Computed values

## Mo1 S8 Ti2 W1 (Imm2)
rev-vdW-DF2 results
density: 4.753 g/cm^3
⟨d$_{NN}$⟩: 2.418 Å
unit-cell parameter a: 3.238 Å
unit-cell edge length b: 24.30 Å
c lattice constant: 5.612 Å
average distance from the Ti site to its 6 nearest neighbors: 2.415 Å

## Am1 I1 O1, freestanding sheet
PBEsol+U results
E$_{vac}$ − E$_{CBM}$: 4.63 eV

## Co5 Ge3 (Cmmm), +2.4% biaxial strain parallel to (010), zero out-of-plane strain
PET-OMat-S (machine-learned potential) results
E$_{strain}$: 16.88 meV/atom
mean in-plane normal stress in the tension-positive convention: 9.050 GPa

## Ga6 P1 Sb5 (Pmmm)
DFT-HSE06 results
remark: doubtful: it includes the strain energy of another functional's geometry
enthalpy of formation: 0.19 eV atom⁻¹

## C2 Cr3 (Cmcm), [010] axis strained uniaxially by +2.4%
DFT-HSE06 results
volume per atom: 8.7 Å³/atom
expt.: unstrained C2 Cr3 (Pnma): volume 9.02 Å³/atom (diffraction)

## Np2 Rh2 Sn1 (P4/mbm)
PET-OMat-S (machine-learned potential) results
remark: without LO-TO splitting
ω$_{max}$(Γ): 145 cm⁻¹

## C4 Hf2 Mo1 Si1 (P3m1)
DFT-r2SCAN results
electronic density of states near the Fermi level (within about 0.2 eV): 0.327 states/eV per atom

## H1 I1 O1 Sr1 (P6$_{3}$mc)
r2SCAN+D3(BJ) results
electron effective mass m*: 0.36 m_e

## C1 Ge6 Pb1 Si6 (Cm), ε$_{biax}$ = -0.5% in the (001) plane
PET-OMAD-S (machine-learned potential) results
E$_{strain}$: 0.486 meV/atom
mean in-plane normal stress in the tension-positive convention: -0.771 GPa

## m-HfO$_{2}$, -2.25% biaxial strain parallel to (001), zero out-of-plane strain
GW (G₀W₀@PBE) results
calculated bandgap: 5.72 eV
expt.: unstrained HfO2 (monoclinic, P21/c): band gap 5.7 eV

## Co5PdNi2 (R3m)
DFT-PBEsol results
unit-cell parameter a: 2.509 Å
c lattice constant: 48.64 Å
density: 9.737 g/cm^3
⟨d$_{NN}$⟩: 2.449 Å
minimum first-shell coordination distance d$_{min}$ of Co: 2.424 Å
maximum distance from Co to its first-shell neighbors: 2.632 Å

## Al1 Ir1 O4 (I4$_{1}$md)
DFT-PBEsol results
electronic density of states near the Fermi level (within about 0.4 eV): 0.328 states/eV per atom

## ordered Nb$_{2}$Al$_{0.5}$Ga$_{0.5}$ (Cmmm)
PET-OMat-S (machine-learned potential) results
volume per atom: 17.5 Å³/atom

## TaW3Ir2 (Cmmm)
MACE-MPA-0 (machine-learned potential) results
bulk modulus B$_{0}$: 301 GPa

## Rh1 V1 (Pmma)
DFT-r2SCAN results
Debye temperature Θ$_{D}$ from the average sound velocity: 409.9 K

## Pb2 S2 Se1 Zn1 (Cmc2$_{1}$), ε$_{biax}$ = -0.5% in the (001) plane
N12-SX results
calculated bandgap: 1.70 eV